At the DFT-HSE06 level, hexagonal Cu<sub>2</sub>Ga<sub>2</sub>S<sub>5</sub> (P6<sub>3</sub>/mmc, No. 194) shows a calculated band gap of 0.0 eV.
According to BLYP, hexagonal BaZrAs<sub>2</sub> (P6<sub>3</sub>/mmc, No. 194) ((10-10) biaxial strain, ε = +1%) has a calculated band gap of 0.0 eV.
At the DFT-r2SCAN level, rhombohedral Ag<sub>2</sub>TiCl<sub>6</sub> (R-3, No. 148) (lattice fixed to that of Ag<sub>2</sub>ZrCl<sub>6</sub>) shows a calculated band gap of 1.7 eV.
According to OFR2, orthorhombic AlB<sub>5</sub>N<sub>3</sub>Sb<sub>3</sub> (Amm2, No. 38) (lattice fixed to that of AlB<sub>5</sub>N<sub>3</sub>As<sub>3</sub>) has a calculated band gap of 0.0 eV.
According to r2SCAN-L, V5IrSi2 (P-4m2) has a calculated band gap of 0.0 eV.
At the DFT-HSE06 level, rhombohedral In<sub>7</sub>NAs<sub>3</sub>Bi<sub>3</sub> (R3m, No. 160) shows a calculated band gap of 0.0 eV.
According to mBEEF, MnCr4Ir4 (Imm2) (remark: not the ground state) has a calculated band gap of 0.0 eV.
At the DFT-HSE06 level, rhombohedral MgIn<sub>2</sub>HfO<sub>6</sub> (R-3, No. 148) shows a calculated band gap of 4.2 eV.
According to DFT-HSE06, monoclinic NiVO<sub>4</sub> (C2/m, No. 12) (ε_[010] = -1.5%, uniaxial) (remark: doubtful) has a calculated band gap of 1.2 eV.
At the WC level, rhombohedral Co<sub>4</sub>P<sub>4</sub>Se<sub>3</sub>S (R3, No. 146) (lattice fixed to that of Rh<sub>4</sub>P<sub>4</sub>Se<sub>3</sub>S) shows a calculated band gap of 0.7 eV.
At the DFT-PBEsol level, orthorhombic YInIr<sub>2</sub>O<sub>7</sub> (Imma, No. 74) shows a calculated band gap of 0.0 eV.
According to HSE06+D3(BJ), orthorhombic TiPtO<sub>4</sub> (Cmmm, No. 65) (remark: doubtful) has a calculated band gap of 1.3 eV.
At the PBEsol+SOC level, tetragonal CsCuBr<sub>3</sub> (I4/mmm, No. 139) shows a calculated band gap of 0.2 eV. Experimentally, CsCuBr3 (orthorhombic, face-sharing octahedral dimers, C2221) has a band gap of 1.8 eV (powder, 300 K, diffuse reflectance UV-Vis).
At the B3LYP level, rhombohedral CdHfO<sub>3</sub> (R32, No. 155) (R3 ordering, 12% unlike pairs) shows a calculated band gap of 2.7 eV.
At the LAK level, BaCuPSe4 (I-4) (on the lattice of BaCuPS4) shows a calculated band gap of 1.5 eV.
At the r2SCAN+D4 level, C20H10N2 (P-1) (at 3 GPa) shows a calculated band gap of 0.8 eV.
At the DFT-PBEsol level, tetragonal Ti<sub>2</sub>Pt<sub>2</sub>In (P4/mbm, No. 127) shows a calculated band gap of 0.0 eV.
At the DFT-HSE06 level, tetragonal MgCdY<sub>6</sub>Al<sub>4</sub> (P4/mmm, No. 123) shows a calculated band gap of 0.0 eV.
According to DFT-r2SCAN, Si6CSn4Ge (P1) (at 4 GPa) (remark: doubtful: the gap is so narrow that the bands may be crossed or inverted) has a calculated band gap of 0.1 eV.
According to DFT-HSE06, ZnCdH4F8 (F222) has a calculated band gap of 7.1 eV.
According to AK13, tetragonal CTe<sub>2</sub> (P4<sub>2</sub>/mnm, No. 136) (under 1 GPa) has a calculated band gap of 1.1 eV.
According to DFT-HSE06, rhombohedral BaAl<sub>2</sub>TiO<sub>6</sub> (R3, No. 146) (R3 ordering, 33% unlike pairs) has a calculated band gap of 2.0 eV.
According to evGW0@r2SCAN, C18H10Cl2O2S2 (P-1) (at 1.5 GPa) has a calculated band gap of 2.9 eV. In experiments on C18H10Cl2O2S2 (P-1) at ambient pressure, the optical gap is 2.08 eV (295 K, optical spectroscopy).
At the DFT-HSE06 level, rhombohedral NbWCo<sub>9</sub>Cu (R3m, No. 160) (remark: doubtful: the cell isn't fully relaxed) shows a calculated band gap of 0.0 eV.
At the mBJ level, monoclinic Na<sub>5</sub>BiO<sub>5</sub> (C2/m, No. 12) shows a calculated band gap of 2.7 eV.
At the HSE06+D3(BJ) level, triclinic C<sub>7</sub>H<sub>5</sub>NS<sub>5</sub> (P-1, No. 2) shows a calculated band gap of 1.8 eV.
At the optB86b-vdW level, monoclinic TaNbSi<sub>2</sub>P<sub>2</sub> (Pm, No. 6) (lattice fixed to that of TaNbAs<sub>2</sub>P<sub>2</sub>) shows a calculated band gap of 0.0 eV.
At the DFT-HSE06 level, chalcopyrite CdGeAs<sub>2</sub> ((110) biaxial strain, ε = -0.75%) shows a calculated band gap of 0.6 eV. In experiments on unstrained CdGeAs2 (I-42d), the band gap is 0.57 eV.
According to DFT-r2SCAN, HfZrCo2Cu2Zn2 (P-4m2) has a calculated band gap of 0.0 eV.
At the DFT-PBEsol level, tetragonal K<sub>2</sub>CdTiO<sub>4</sub> (I-4, No. 82) (+2.25% shear deformation between [001] and [110]) shows a calculated band gap of 3.0 eV.
According to GLLB-SC, rhombohedral Ba<sub>2</sub>NCl (R-3m, No. 166) has a calculated band gap of 2.8 eV.
At the DFT-HSE06 level, tetragonal TaP (I4<sub>1</sub>md, No. 109) (ε_[110] = +0.8%, uniaxial) shows a calculated band gap of 0.0 eV. In experiments on unstrained TaP (I41md), the band gap is 0 eV (metallic, no gap).